Simulation summary

PBE predicts that palladium nickel silicide (PdNiSi2) [P21/m, no. 11] has a volume per atom of 13.7 Å^3/atom.
LDA gives In substituting for Ge in rutile GeO2 [P42/mnm] (1 in 8) a calculated largest gap near EF of 1.167 eV and a calculated E_LUMO − E_HOMO of 0.000 eV. Experimentally, undoped GeO2 (rutile, P42/mnm) has a band gap of 4.68 eV (10 K, optical absorption).
PET-OMAD-S (machine-learned potential) gives Sb substituting for Si in Co3NiSi8 [Pm-3m] (1 in 16) a substitution energy of 1.80 eV.
r²SCAN gives a neutral vacant O site (site 1 of 3) in O2 Si1 [Imma, no. 74] (36-atom cell, O-rich) (remark: doubtful: it includes the strain energy of another functional's geometry) a defect formation enthalpy ΔHf of 5.93 eV.
PBE predicts that Rb2KAuO [P4/mmm] has a highest zone-center phonon frequency of the computed cell of 216.2 1/cm.
PBE predicts that the (10-11) surface of ilmenite NaNbO3 (4.5 Å film) has a nearest-neighbor distance averaged over all atoms of 1.939 Å, a film thickness (nucleus to nucleus) of 3.890 Å and a smallest interatomic separation of 1.777 Å.
SevenNet-0 (machine-learned potential) predicts that the (11-20) surface of GaInSb2 [P3m1] (8.8 Å film) has an E_surf of 0.29 J m-2.
PBEsol gives a substitutional Al impurity at the Ga site in A15 Nb3Ga [Pm-3n, no. 223] (25% Al) a DOS within ~0.4 eV of EF of 1.250 states/eV per atom.
PBE gives the (100) surface of Ge1 Si5 [I-4m2, no. 119] (3.9 Å film, hydrogen-capped) a distance between the slab's top and bottom atomic planes, not counting H of 1.951 Å and a closest contact distance among atoms other than hydrogen of 2.352 Å.
SevenNet-0 (machine-learned potential) gives the (010) surface of Al2 Ge1 Si1 Y2 [Amm2, no. 38] (4.0 Å film) an E_surf of 1.06 J m-2.
WC predicts that PtCu2 intermetallic [P21/m, no. 11] has a DOS within ~0.2 eV of EF of 0.454 states/eV per atom.
PBE+D3(BJ) gives a substitutional Tl impurity at the Cd site (next to 3 S and 1 Te) in Cd2 Mg1 S3 Te1 Zn1 [Pm, no. 6] (1 in 8) (remark: doubtful: it includes the strain energy of another functional's geometry) a substitution energy of 1.42 eV.
PBEsol gives the (100) surface of zirconium oxide (ZrO2) [P42/nmc, no. 137] (5.4 Å film) (remark: doubtful: it includes the strain energy of another functional's geometry) an E_surf of 1.77 J m-2. As measured, ZrO2 (tetragonal, P42/nmc) has a mean surface energy of 0.9 J/m² (nanostructure, surface enthalpy, nanocrystalline samples, area from XRD crystallite size, oxide melt solution calorimetry).
PBEsol gives the (010) surface of alpha-HGaO2 (4.5 Å film) a calculated Eg of 2.74 eV. In experiments on HGaO2 (α, Pnma), the optical gap is 5.27 eV (direct allowed transition, sol-gel dip-coated film on quartz, UV-VIS absorption).
PBEsol predicts that the (10-10) surface of Li3N [P6/mmm] (12.5 Å film) has an E_surf of 0.57 J m-2.
PW91 predicts that a neutral vacant N site (site 1 of 2) in gallium aluminum nitride (GaAlN2) [Pmc21, no. 26] (32-atom cell) has a cell spin magnetic moment of 0.999 μB and a maximum local spin moment of 0.121 μB.
RPBE predicts that the (001) surface of MgCuAs [P4/nmm] (6.3 Å film) (remark: doubtful) has a DOS within ~0.2 eV of EF of 0.059 states/eV per atom.
PBE gives the (100) surface of PtPdSi2 [Pmn21] (7.1 Å film) (remark: doubtful: it includes the strain energy of another functional's geometry) an E_surf of 1.47 J m-2.
PBE gives a substitutional Au impurity at the Ag site in Pt2AgZn intermetallic [P4/mmm, no. 123] (1 in 8) a DOS within ~0.4 eV of EF of 0.378 states/eV per atom.
MS2 gives the (111) surface of alpha-Li2O (10.5 Å film) (remark: doubtful: it includes the strain energy of another functional's geometry) an E_surf of 0.59 J m-2.
MACE-MPA-0+D3(BJ) (machine-learned potential) predicts that a two-dimensional structure of rhombohedral MoS2 (1 layer) has a cleavage energy Ecl of 0.59 J m-2.
LDA gives InBP2 [R3m] a unit cell dimension a of 3.598 Å, a c-axis length of 18.66 Å, a ρ_calc of 4.467 g/cm^3, a nearest-neighbor distance averaged over all atoms of 2.103 Å and a smallest interatomic separation of 1.922 Å.
PBE predicts that the (100) surface of epsilon-Cu3Sn [Pmmn] (6.4 Å film) (remark: doubtful: it includes the strain energy of another functional's geometry) has an E_surf of 1.04 J m-2.
PBE predicts that a neutral vacant Cu site (site 2 of 2) in kesterite Cu2ZnSnSe4 (32-atom cell) has an average outward breathing displacement of the defect's nearest neighbours of -0.078 Å and a maximum host-atom displacement of 0.082 Å.